Calculated properties

Crystal; Space group; Case; expt.; Theory; Calculated E_g [eV]
Bi2S3; R-3m; -1.5% isotropic strain within the (0001) plane; unstrained Bi2S3 (Pnma): band gap 1.3 eV (298 K); vdW-DF-cx; 0.8
GeGa2Te4; R-3m; lattice parameters set to GeSc2Te4 values; -; r²SCAN+rVV10; 0.0
h-BN; P63/mmc; uniaxially strained by +1.6% along [1-100], zero transverse strain; unstrained BN (hexagonal, P63/mmc): band gap 5.95 eV; r2SCAN; 4.0
open-framework Si (Si24); -; -; band gap 1.29 eV (powder, optical absorption edge); TPSS; 0.6
NbZrAlN3; I4mm; -; -; r2SCAN; 0.0
FePI; Pmn21; -; -; GW (G0W0@PBEsol); 0.4
Ir3In; Pm-3m; -; -; r2SCAN; 0.0
Hf2ZrSe6; P-31m; -; -; HSE06; 0.8